Computed values

[PET-OMat-S (machine-learned potential)] TiHfCN [P4/mmm]: Hill shear modulus = 173.7 GPa, Young's modulus E in the Hill approximation = 421.8 GPa, c11 = 493.4 GPa, c12 = 167.6 GPa, c13 = 106.5 GPa, c33 = 470.1 GPa
[PET-OMAD-S (machine-learned potential)] anatase (TiO2), at 7.5 GPa: Hill shear modulus = 55.61 GPa, Young's modulus E in the Hill approximation = 152.4 GPa, c11 = 420.9 GPa, c12 = 151.2 GPa, c13 = 156.6 GPa, c33 = 180.4 GPa; vs lab value: TiO2 (rutile, P42/mnm) at ambient pressure: shear modulus 112.4 GPa (ultrasonic); TiO2 (tetragonal) at ambient pressure: Young's modulus 283 GPa
[PET-OMAD-S (machine-learned potential)] Ru4Al3Si [Im-3m]: Hill shear modulus = 111.0 GPa, Young's modulus E in the Hill approximation = 284.8 GPa, max. Γ phonon freq. (computed cell) = 371.6 cm^-1, ΔE_mix vs. Pm-3m RuAl and Pm-3m RuSi = -40.61 meV/atom, Poisson's ratio νH in the Hill approximation = 0.283, longitudinal wave velocity of the polycrystalline aggregate = 6.648 km s⁻¹
[PET-OMat-S (machine-learned potential)] trigonal Al3P2N [P3m1]: Hill shear modulus = 45.10 GPa, Young's modulus E in the Hill approximation = 116.8 GPa, c11 = 147.7 GPa, c12 = 60.04 GPa, c13 = 59.61 GPa, c33 = 213.1 GPa
[PET-OMAD-S (machine-learned potential)] tetragonal ScTiN2 [P4/mmm]: Hill shear modulus = 175.9 GPa, Young's modulus E in the Hill approximation = 421.3 GPa, max. Γ phonon freq. (computed cell) = 615.0 cm^-1, ΔE_mix vs. Fm-3m TiN and Fm-3m ScN = 21.90 meV/atom, Poisson's ratio νH in the Hill approximation = 0.197, longitudinal wave velocity of the polycrystalline aggregate = 9.700 km s⁻¹
[PET-OMAD-S (machine-learned potential)] NaCl-type CsF: Hill shear modulus = 11.07 GPa, Young's modulus E in the Hill approximation = 29.07 GPa, c11 = 47.88 GPa, c12 = 14.83 GPa, c44 = 8.42 GPa, max. Γ phonon freq. (computed cell) = 141.9 cm^-1; vs lab value: shear modulus 9.61 GPa (NaCl structure, polycrystal, 298 K, Voigt-Reuss-Hill average of single-crystal constants, from single-crystal elastic constants), Young's modulus 25.41 GPa (NaCl structure, polycrystal, 298 K, Voigt-Reuss-Hill average of single-crystal constants, from single-crystal elastic constants), C11 44.06 GPa (NaCl structure, single crystal, 298 K, adiabatic, ultrasonic), C12 12.45 GPa (300 K), C44 7.03 GPa (NaCl structure, single crystal, 298 K, adiabatic, ultrasonic)
[PBEsol] orthorhombic AgCuS [Cmcm]: Hill shear modulus = 17.02 GPa, Young's modulus E in the Hill approximation = 46.11 GPa, Poisson's ratio νH in the Hill approximation = 0.355, longitudinal wave velocity of the polycrystalline aggregate = 3.438 km s⁻¹, vt (polycrystal) = 1.632 km s⁻¹, Debye temperature derived from elastic moduli = 210.0 K
[PBEsol] zincblende InP [F-43m]: Hill shear modulus = 32.38 GPa, Young's modulus E in the Hill approximation = 83.63 GPa, c11 = 94.65 GPa, c12 = 52.90 GPa, c44 = 43.46 GPa; vs lab value: shear modulus 34.3 GPa (isotropic average of measured elastic constants), Young's modulus 89 GPa, C11 102.2 GPa (zinc-blende, single crystal, 298 K, average of three measurements, ultrasound velocity), C12 57.6 GPa (single crystal, 298 K), C44 46 GPa (cubic ZnS structure)
[PET-OMAD-S (machine-learned potential)] CrB-type BaPb: Hill shear modulus = 11.32 GPa, Young's modulus E in the Hill approximation = 28.98 GPa, Poisson's ratio νH in the Hill approximation = 0.280, longitudinal wave velocity of the polycrystalline aggregate = 2.281 km s⁻¹, vt (polycrystal) = 1.261 km s⁻¹, Debye temperature derived from elastic moduli = 122.1 K
[PET-OMAD-S (machine-learned potential)] PdAuSn [I4/mmm]: Hill shear modulus = 30.06 GPa, Young's modulus E in the Hill approximation = 83.14 GPa, c11 = 139.6 GPa, c12 = 99.53 GPa, c13 = 97.55 GPa, c33 = 219.7 GPa
[PBEsol] InGaN2 [P3m1], -2% biaxial strain in the (0001) plane: Hill shear modulus = 71.91 GPa, Young's modulus E in the Hill approximation = 189.6 GPa, c11 = 273.4 GPa, c12 = 127.8 GPa, c13 = 104.3 GPa
[PBEsol] hexagonal ZnS, -0.5% uniaxial strain along [0001]: Hill shear modulus = 33.76 GPa, Young's modulus E in the Hill approximation = 88.91 GPa, c11 = 128.1 GPa, c12 = 62.18 GPa, c13 = 48.89 GPa; vs lab value: unstrained ZnS (P63mc): shear modulus 33.3 GPa (single crystal), Young's modulus 87.3 GPa (single crystal), C11 122 GPa (single crystal, ultrasonic), C12 59 GPa (single crystal, ultrasonic), C13 45 GPa (single crystal, ultrasonic)